[DFT (PBE)] NaCuO [F-43m, cubic]: minimum optical phonon frequency ω_min at the Γ point (imaginary modes negative) = -96.85 1/cm
[MACE-MPA-0 (machine-learned potential)] Li2CoSnS4 [Fmm2, orthorhombic]: formation energy from the elements = -0.70 eV atom⁻¹
[PET-OMat-S (machine-learned potential)] Pt5Ni3Ge2Si6 [Pm, monoclinic] (remark: without LO-TO splitting): top zone-centre optical mode = 426 1/cm
[DFT-LDA] ZnIn2S4 [Ama2, orthorhombic] (remark: doubtful: it includes the strain energy of another functional's geometry): formation energy from the elements = -0.69 eV atom⁻¹
[DFT (PBEsol)] ZnGa2S4, 2D sheet: electron affinity χ = 4.03 eV
[PBE+D3(BJ)] BiSb3Te6, 2D sheet: E_vac − E_VBM = 5.10 eV
[DFT (r2SCAN)] BaMn3SnO9 [P-6c2, hexagonal]: maximum site-projected spin moment = 2.880 μ_B
[PBE+D3] Al3PAs2 [P3m1]: formation energy from the elements = -0.55 eV atom⁻¹
[hybrid DFT (HSE06)] CdFe2O4 [I4_1/amd, tetragonal], sheared by +4.5% between the [110] and [001] axes: magnetization M = 0.00 μ_B/atom
[DFT (PBE)] orthorhombic PtSi [Pnma, orthorhombic]: lattice constant a = 5.655 Å, lattice parameter b = 3.628 Å, c = 5.993 Å, crystallographic density Dx = 12.05 g/cm^3, average nearest-neighbor distance = 2.438 Å, shortest Si–X distance (X in the first shell) = 2.438 Å; vs observed: a = 5.61, b = 3.6, c = 5.95 Å (powder, X-ray diffraction, on the paper's own axes), density = 12.4 g/cm³ (MnP type)
[DFT (PBEsol)] Ti2N2O [Cmc2_1, orthorhombic]: volume per atom = 16.2 Å^3/atom
[DFT-LDA] Fe9CoPd2 [P4/mmm, tetragonal], +0.75% (001) biaxial strain: near-Fermi-level density of states (DOS, window half-width ≈ 0.4 eV) = 1.041 states/eV per atom, spin polarization near the Fermi level = -31.63 %, maximum site-projected spin moment = 2.712 μ_B
[DFT (PBEsol)] NaLiBr2 [P4/mmm] (remark: doubtful): mh* (harmonic average over directions) = 0.895 m_e
[Tersoff (force field)] SiGe [Cm], +0.75% shear strain between [001] and [010]: E_strain = 0.157 meV atom⁻¹, shear component of the stress tensor = 0.312 GPa
[MACE-MPA-0+D3(BJ) (machine-learned potential)] MgSnO2 [Pmm2, orthorhombic], 75% unlike-species pairs, Pmm2 ordering (remark: doubtful: it relaxed to a cell whose proportions differ from the given one's by over 8%): volume per atom = 16.1 Å^3/atom
[PET-OMAD-S (machine-learned potential)] Al6P5N [P31m, trigonal]: minimum optical phonon frequency ω_min at the Γ point (imaginary modes negative) = 92.57 1/cm
[rev-vdW-DF2] MgCd2Sn3O6 [P4mm]: lattice constant a = 4.052 Å, c = 13.00 Å, crystallographic density Dx = 5.455 g/cm^3, average nearest-neighbor distance = 2.196 Å
[DFT (PBEsol)] Ca5Ga2As6 [Pbam, orthorhombic], pressure: 1 GPa: volume per atom = 23.0 Å^3/atom; vs observed: Ca5Ga2As6 (Pbam) at ambient pressure: volume = 23.90 Å³/atom (diffraction)
[WC] TiCoNi2Al2 [P3m1, trigonal]: volume per atom = 12.1 Å^3/atom
[r2SCAN+D3(BJ)] CuGaO2 [P3m1, trigonal]: magnetization M = 0.05 μ_B/atom
[DFT (PBEsol)] Al4TeSeS2 [Fmm2] (remark: doubtful: it relaxed to a cell whose proportions differ from the given one's by over 8%): volume per atom = 22.6 Å^3/atom
[DFT (PBE)] CuNiAuZn [F-43m, cubic], in the unit cell of PdNiAuZn: near-Fermi-level density of states (DOS, window half-width ≈ 0.2 eV) = 0.468 states/eV per atom, average vF = 7.228 10⁵ m/s, maximum site-projected spin moment = 0.000 μ_B
[MACE-MPA-0 (machine-learned potential)] ordered RuGe0.5Si0.5 [P4/mmm, tetragonal], +1% (110) biaxial strain: volume per atom = 13.3 Å^3/atom
[DFT (PBEsol)] TaBi2SbO10 [P4mm, tetragonal]: lattice constant a = 5.448 Å, c = 9.792 Å, crystallographic density Dx = 5.031 g/cm^3, average nearest-neighbor distance = 1.953 Å, shortest O–X distance (X in the first shell) = 1.821 Å, longest O–X distance (X = first-shell neighbor) = 2.041 Å
[rigid-ion Morse (force field)] ordered Sn0.5Si0.5O2 [Pmn2_1, orthorhombic]: volume per atom = 10.1 Å^3/atom
[DFT (PBE)] ordered Mg0.75Zn0.25Se [Cm, monoclinic]: minimum optical phonon frequency ω_min at the Γ point (imaginary modes negative) = 54.77 1/cm, relative permittivity εr (electronic contribution, averaged over directions) = 5.201, static refractive index n(0) averaged over directions = 2.281
[MACE-MPA-0 (machine-learned potential)] TaNbMo2Al12 [Pmmm], -1.2% uniaxial strain along [100]: E_strain = 0.854 meV atom⁻¹, tension-positive uniaxial stress = -1.510 GPa
[r2SCAN+SOC] PtHgSb3 [I4mm, tetragonal] (remark: doubtful: it includes the strain energy of another functional's geometry): formation energy from the elements = 0.21 eV atom⁻¹
[DFT (PBE)] GeTiO4 [Cmmm, orthorhombic] (remark: doubtful): static relative permittivity = 148.2
[DFT (PBEsol)] ordered Zn0.5Cd0.5Sc2Se4 [C2, monoclinic]: formation energy from the elements = -1.13 eV atom⁻¹
[MACE-MPA-0 (machine-learned potential)] TaMoN [P4/nmm, tetragonal]: volume per atom = 12.2 Å^3/atom; vs observed: volume = 12.34 Å³/atom (diffraction)
[PET-OMAD-S (machine-learned potential)] filled skutterudite SrOs4Sb12: minimum optical phonon frequency ω_min at the Γ point (imaginary modes negative) = 39.89 1/cm